First-principles data

Formula  Symmetry  Case  expt.  Method  Result
K2BaV2(PO4)4  C2/m  -  -  r²SCAN+U  crystal density 3.32 g/cm³; decomposition energy ΔE_d (compound minus competing phases) 17 meV/atom
Ni6Cd2TlSn2  R-3m  -  -  r²SCAN  crystal density 9.46 g/cm³; decomposition energy ΔE_d (compound minus competing phases) 50 meV/atom; cohesive energy of the solid 3.57 eV per atom; DOS(E_F) 0.52 per eV per atom
Rh4CdZnTe2  I4/mmm  -  -  r²SCAN  atomic volume 20.1 Å^3/atom
(1 1 2)-oriented Hf3ZrN2 surface  C2/m  -  -  r²SCAN  E_surf 1.78 J/m^2
(1 1 0)-oriented LiMgMnIn12Ga2As16 surface  C2  -  -  r²SCAN+rVV10  E_surf 0.71 J/m^2
Ti2BeZn  Fm-3m  -  -  r²SCAN  atomic volume 14.0 Å^3/atom
CuNbSe2  Pnnm  -  -  r²SCAN+rVV10  total magnetic moment per atom 0.00 μB/atom
InGaO2  R-3m  -  -  r²SCAN  formation energy from the elements -1.63 eV per atom
Ni8Ge8Te7SeO48  P312  -  -  r²SCAN+U  crystal density 6.13 g/cm³; decomposition energy ΔE_d (compound minus competing phases) 29 meV/atom
NiAs-type TiSb  P63/mmc  no spin  TiSb (P63/mmc): volume 22.91 Å³/atom (diffraction)  r²SCAN  atomic volume 22.0 Å^3/atom
Cd2SiTe4  I-4  -  -  G0W0 with spin-orbit coupling  calculated bandgap 1.85 eV
Li15CuAl16O32  R-3m  -  -  HSE  total magnetic moment per atom 0.00 μB/atom
Li14MnO8H  Cm  -  -  r²SCAN  largest site-resolved magnetic moment 3.84 μ_B; saturation magnetization 0.00 T; energy gain of the FM state over the most stable alternative spin configuration -5 meV per magnetic atom
Hg2ZnBeS4  I-4  -  -  DD-r²SCANH with spin-orbit coupling  DD-r²SCANH E_g(min. direct) − E_g(fundamental) 0.00 eV
LaBiO3  C2/m  -  -  r²SCAN+U  calculated minimum direct energy gap 0.91 eV
CaFe2(PO4)2(OH)  Pbam  -  -  r²SCAN+U  modulus of rigidity 51 GPa; Young's modulus 133 GPa
AgSbO3  Pn-3  -  AgSbO3 (Fd-3m): volume 13.44 Å³/atom (298 K, diffraction)  r²SCAN  atomic volume 13.9 Å^3/atom
Na14LiCuSi16O16N16  P1  -  -  r²SCAN  modulus of rigidity 68 GPa; Young's modulus 170 GPa
HfZrBeGe3Se  P4/nmm  -  -  r²SCAN  crystal density 8.00 g/cm³; DOS(E_F) 0.13 per eV per atom
(0 1 0)-oriented RbNaGe2O5 surface  P21/c  -  -  r²SCAN  E_surf 0.45 J/m^2
(1 0 1)-oriented PtHg surface  P4/mmm  -  -  r²SCAN  work function φ 4.91 eV
AgMg8Cd7Te16  P1  -  -  r²SCAN  decomposition energy ΔE_d (compound minus competing phases) 28 meV/atom; DOS(E_F) 0.31 per eV per atom
rocksalt CaTe  -  -  density 4.33 g/cm³ (B1), cohesive energy 3.43 eV per atom (heats of formation)  r²SCAN+rVV10  crystal density 4.35 g/cm³; decomposition energy ΔE_d (compound minus competing phases) -998 meV/atom; cohesive energy of the solid 4.29 eV per atom
Mg4TiO5  I4/mmm  (110) surface  -  r²SCAN  work function φ 2.09 eV
Lu2C  Fd-3m  -  -  r²SCAN+D4  total magnetic moment per atom 0.00 μB/atom
(2 0 1)-oriented RbHf2S4 surface  P21/m  -  -  r²SCAN  E_surf 0.40 J/m^2
WMoSe4  Ama2  -  -  r²SCAN+rVV10  atomic volume 21.6 Å^3/atom
BiMg8RhSn14O40  Pm  -  -  HSE  crystal density 5.64 g/cm³
Li2Mo2O7  C2/c  -  -  r²SCAN+U+rVV10  modulus of rigidity 20 GPa; Young's modulus 49 GPa
Lu4Te5  I4/m  face: (0 0 1)  -  r²SCAN  relative area of the {001} form in the equilibrium morphology 38 %
CaSnSe2  R-3m  -  -  r²SCAN+rVV10  formation energy from the elements -1.33 eV per atom
SbAsSeS2  P21/c  -  -  r²SCAN+D4  crystal density 4.31 g/cm³